## eta-AuSn4 (Ccce), +1.6% biaxial strain in the (001) plane, other dimensions held
DFT-PBEsol results
remark: without LO-TO splitting
highest Γ-point phonon frequency: 129 cm^-1

## monoclinic AlGa2AsSeS2 (Cm)
PBE0-1/3 results
Hill shear modulus: 28.93 GPa
aggregate Young's modulus Y (VRH): 72.04 GPa
maximum phonon frequency at Γ (simulation cell): 443.9 cm^-1
mixing energy relative to Ga2AlAsSe3 and Ga2AlAsS3 in the Cm structure: 11.80 meV atom⁻¹
Poisson's ratio (Hill): 0.245
polycrystalline longitudinal sound velocity: 4.644 km/s

## triclinic Sn2Hf2Te3S5 (P1)
HSE06+D3(BJ) results
remark: doubtful: the gap is so narrow that the bands may be inverted
harmonic mean of the directional hole effective masses: 0.464 m0

## chlorargyrite (silver(I) chloride)
DFT-r2SCAN results
remark: without LO-TO splitting
highest Γ-point phonon frequency: 116 cm^-1
expt.: highest zone-centre phonon = 119 cm⁻¹ (25 K, far-infrared reflection)

## tetragonal Ga5CoLa (P4/mmm)
DFT-PBEsol results
mass per unit volume: 7.189 g/cm^3
mean nearest-neighbour distance: 2.634 Å
unit-cell parameter a: 4.268 Å
cell parameter along the c axis: 6.930 Å
mean distance between the Ga site and its first-shell neighbors: 2.773 Å

## rhombohedral SnGe3Si2N8 (R3m)
PET-OMat-S (machine-learned potential) results
remark: without LO-TO splitting
highest Γ-point phonon frequency: 914 cm^-1

## trigonal B3PAsSb (P3m1), under 2 GPa
DFT-PBEsol results
min. optical phonon freq. at Γ (imag. as negative): 101.1 cm^-1
mean phonon thermal conductivity κ_ph at a temperature of 300 K: 205.5 W m-1 K-1
κ_ph(300 K) perpendicular to the c axis: 252.1 W m-1 K-1
κ_L along the c axis at 300 K: 112.3 W m-1 K-1
directionally averaged lattice thermal conductivity at 300 K without isotope scattering: 239.2 W m-1 K-1

## trigonal Sn2HfC3 (P3m1)
DD-RSH-CAM results
computed direct band gap: 2.306 eV